Simulation summary

Within DFT-PBE, Y<sub>3</sub>ScCu<sub>4</sub> [Im-3m, #229] ((001) plane strained biaxially by +3%) is found to have a mean in-plane stress (negative in compression) of 3.514 GPa. Within LDA+U, beta-H<sub>2</sub>NiO<sub>2</sub> (at 0.5 GPa) is found to have a mean atomic volume of 7.0 Å³/atom. In the lab, H2NiO2 (P-3m1) at ambient pressure shows a volume of 7.80 Å³/atom (293 K, diffraction). BaTi<sub>2</sub>SnO<sub>6</sub> [P4/mmm, #123] (in the unit cell of SrTi<sub>2</sub>SnO<sub>6</sub>) was studied in DFT (r2SCAN), where its mean nearest-neighbour distance equals 2.111 Å and its average distance from the Ba site to its 12 nearest neighbors equals 2.791 Å. ScSi<sub>2</sub>NbO<sub>8</sub> [I-4m2, #119] ((110) plane strained biaxially by -3.6%) was studied in DFT (r2SCAN), where its computed energy gap equals 3.35 eV. GeSiO3 [Amm2] was studied in DFT-PBE (remark: doubtful), where its directional harmonic mean hole mass ⟨1/m<sub>h</sub>*⟩⁻¹ equals 1.394 m_e. B2 AuZn [Pm-3m, #221] was studied in DFT (r2SCAN), where its density of states within about 0.2 eV of the Fermi energy equals 0.226 states/eV per atom, its average Fermi velocity equals 15.89 10⁵ m/s, its Voigt–Reuss–Hill shear modulus equals 24.32 GPa, its Hill-averaged Young's modulus equals 68.85 GPa, its elastic stiffness coefficient c<sub>11</sub> equals 145.3 GPa and its elastic stiffness coefficient c<sub>12</sub> equals 131.1 GPa. Measurements on it find a C11 of 147.4 GPa (single crystal, experiment) and a C12 of 126.3 GPa (single crystal, ultrasonic pulse echo). Within DFT-PBE, AuCu3-type ScPd<sub>3</sub> is found to have a density of states within about 0.2 eV of the Fermi energy of 0.644 states/eV per atom and an average Fermi velocity of 3.673 10⁵ m/s. Within DFT-PBEsol, CuAu-ordered InGaSb2 [P-4m2] (-0.8% uniaxial strain along [100]) is found to have an E(ε) − E(0) of 0.374 meV atom⁻¹ and a σ (uniaxial, tension positive) of -0.494 GPa. Within DFT (r2SCAN), nitratine (sodium nitrate) (+1% [11-20] uniaxial strain) (remark: doubtful) is found to have a directional harmonic mean hole mass ⟨1/m<sub>h</sub>*⟩⁻¹ of 6.900 m_e. AlSb [F-43m] (+3% biaxial strain in the (001) plane, other dimensions held) was studied in PW91 (remark: doubtful: the result may have an error that comes from the set-up or the analysis), where its effective mass of electrons equals 0.06 m_e. Experimentally, unstrained AlSb (zincblende, F-43m) has an electron mass of 0.39 m_e. Within DFT (LDA), HfW [Pm-3m, #221] ((110) plane strained biaxially by +2.4%) is found to have a density of states within about 0.2 eV of the Fermi energy of 1.543 states/eV per atom, an average Fermi velocity of 5.024 10⁵ m/s, an E(ε) − E(0) of 14.50 meV atom⁻¹ and a mean in-plane stress (negative in compression) of 5.061 GPa. Within PET-OMat-S (machine-learned potential), YAlPAs [R3m, #160] is found to have an elastic stiffness coefficient c<sub>11</sub> of 77.28 GPa, an elastic stiffness coefficient c<sub>12</sub> of 34.79 GPa, an elastic stiffness coefficient c<sub>13</sub> of 37.15 GPa, an elastic stiffness coefficient c<sub>33</sub> of 121.6 GPa and an elastic stiffness coefficient c<sub>44</sub> of -4.76 GPa. Within DFT-PBE, YbMn<sub>2</sub>Sb<sub>2</sub> [P-3m1, #164] ((0001) plane strained biaxially by -1%) is found to have a maximum spin magnetic moment on a single atom of 4.159 Bohr magnetons. Experimentally, unstrained YbMn2Sb2 (P-3m1) has an ordered moment of 3.6 μB (for Mn, give or take 0.1, by neutron diffraction). Be<sub>4</sub>Se<sub>3</sub>S [P-43m, #215] ((111) plane strained biaxially by -1%) was studied in HSE06@PBE, where its computed minimum direct band gap equals 3.378 eV. BaMgHfZrO<sub>6</sub> [Pmmm, #47] was studied in DFT-PBE, where its E<sub>f</sub> equals -2.95 eV per atom. Within optB88-vdW, BaSnS<sub>3</sub> [P3m1, #156] (remark: doubtful) is found to have a density of states within about 0.2 eV of the Fermi energy of 0.328 states/eV per atom. ScInBi<sub>2</sub>O<sub>6</sub> [R3, #146] (applied [0001]–[11-20] shear of +4.5%) was studied in DFT (r2SCAN) (remark: doubtful), where its directional harmonic mean hole mass ⟨1/m<sub>h</sub>*⟩⁻¹ equals 3.106 m_e. Within DFT-PBE, RbLuO2 [R-3m] is found to have a directional harmonic mean hole mass ⟨1/m<sub>h</sub>*⟩⁻¹ of 0.946 m_e. Within DFT-PBE, VF<sub>2</sub>Cl [P4/mmm, #123] ((110) plane strained biaxially by +0.5%) is found to have a computed energy gap of 0.00 eV. Within DFT (r2SCAN), InAlO<sub>3</sub> [P6<sub>3</sub>/mmc, #194] ((0001) plane strained biaxially by +1.5%) is found to have a computed minimum direct band gap of 3.201 eV. Within WC, Al2CS [R3m] is found to have an effective mass of electrons of 0.33 m_e. InGa3O6 [Cm] (+0.5% biaxial strain in the (010) plane) was studied in DFT-PBEsol, where its mean atomic volume equals 11.7 Å³/atom. Within DFT-PBE, a sheet of TiSnS4 (remark: doubtful) is found to have a workfunction of 6.26 eV. Ru<sub>2</sub>Co<sub>2</sub>PtSi<sub>10</sub> [R3m, #160] was studied in DFT (r2SCAN), where its crystal density equals 6.261 g/cc, its mean nearest-neighbour distance equals 2.348 Å, its unit-cell parameter a equals 3.813 Å, its lattice parameter c equals 50.30 Å and its average distance from the Pt site to its 8 nearest neighbors equals 2.493 Å.